La1 O1 S1 (space group Cmce) by LDA (remark: doubtful: it includes the strain energy of another functional's geometry) → heat of formation -2.90 eV atom⁻¹
TiMo (space group Pmmn), (010) surface, 4.7 Å film by PET-OMAD-S (machine-learned potential) → E_surf 2.66 J m⁻²
Co2 Ir1 Ni1 (space group P-6m2), (11-20) face, 3.9 Å thick film by r²SCAN → E_surf 2.53 J m⁻²
O3 Sr1 Ti1 (space group P21/m), (1 0 0) face, 5.4 Å thick film by r²SCAN → ionization energy 5.21 eV [experiment: O3 Sr1 Ti1 (cubic perovskite, Pm-3m): ionisation energy 7.5 eV ((001) face, photoelectron spectroscopy)]
Bi1 K2 Rb1 (space group Fm-3m), neutral rubidium-on-potassium antisite, 32-atom cell, μi = μi(pure element) by vdW-DF3-opt1 → E_form 0.10 eV
Ag5 Au6 In1, (001)-oriented film, approximately 12 Å in thickness, {110}-oriented with respect to the parent tetragonal axes by HSE06 (remark: doubtful) → N(E) within ~0.2 eV of EF 0.267 states/eV per atom
I1 O2 Pb1 Sb1, (110)-oriented film, approximately 11 Å thick, indexed in the unit cell of the ordered structure by HISS → calculated bandgap 3.56 eV
La4 P1 Sn1 Te2 (space group P2/m), neutral phosphorus-on-tellurium antisite (site 2 of 2), 32-atom cell, μi = μi(pure element) by r2SCAN+SOC (remark: doubtful: it includes the strain energy of another functional's geometry) → E_form 0.35 eV
Fe1 Hf3 Mn2 (space group P4/mmm), (1 0 1) face, 11.8 Å thick film by PBEsol → N(E) within ~0.2 eV of EF 0.881 states/eV per atom, spin polarization near EF -15.20 %, largest local magnetic moment (spin contribution) 3.692 μB
B2 Cr5 Ge1 (space group I4/mcm), neutral carbon interstitial defect, supercell of 32 atoms by r²SCAN → maximum host-atom displacement 0.222 Å
NaHgBiF6 (space group P3), neutral H interstitial, 27-atom cell by PBEsol+D3 → total magnetization of the cell 1 μB, largest local magnetic moment (spin contribution) 0.359 μB
FrLi2AgS2 (space group C2/m) by PBEsol → mean atomic volume 31.5 A^3/atom
Ba1 Ca1 Ga1 Ir1 (space group R3m), (11-20) face, 8.6 Å thick film by HSE06 → work function φ 2.70 eV
Fe2 Ni1 Pd1 (space group I4/mmm) by r²SCAN → mean atomic volume 12.5 A^3/atom
Hf1 Mo8 Ti1 V2 (space group Pmm2) by LDA → N(E) within ~0.4 eV of EF 1.040 states/eV per atom
Hf10 Pd5 Pt1 (space group Cm), large pair separation by r2SCAN+rVV10 → N(E) within ~0.4 eV of EF 0.697 states/eV per atom
clinocervantite (SbO2) by r²SCAN → calculated bandgap 2.68 eV [experiment: SbO2 (Pna21): band gap 3.26 eV (powder, UV-vis absorption at room temperature)]
La4RhO7 (space group C2/m), neutral O vacancy (site 3 of 4), 36-atom cell by PBEsol → N(E) within ~0.4 eV of EF 0.171 states/eV per atom
Hg1 S7 Te1 Zn7 (space group Pm), silver substitutional on zinc (site 7 of 7), 1 out of 14 by PBEsol → energy of substitution 1.43 eV
Mo1 N1 Nb1 (space group P4/nmm), (1 0 0) face, 12.3 Å thick film by r2SCAN+SOC → N(E) within ~0.2 eV of EF 0.473 states/eV per atom
Na2WO4 (space group R-3) by r²SCAN → mean electronic dielectric constant ε∞ 2.260, direction-averaged n(0) 1.503, Δn (ne − no) 0.003 [experiment: Na2WO4 (Fd-3m): refractive index 1.679 (powder, at 589 nm, grain immersion)]
Ag1 Ca1 Ga4 (space group C2/m), (1 1 0) face, 10.2 Å thick film by HSE06 (remark: doubtful: it includes the strain energy of another functional's geometry) → E_surf 0.67 J m⁻²
Ba4 Ca2 Sr3 (space group C2/m), (1 1 0) face, 12.5 Å thick film by r2SCAN+SOC → calculated bandgap 0.00 eV
P2 Rh2 Sr1 (space group I4/mmm), neutral phosphorus-on-rhodium antisite, 25-atom cell, μi = μi(pure element) by r2SCAN-L (remark: doubtful: it includes the strain energy of another functional's geometry) → E_form 2.45 eV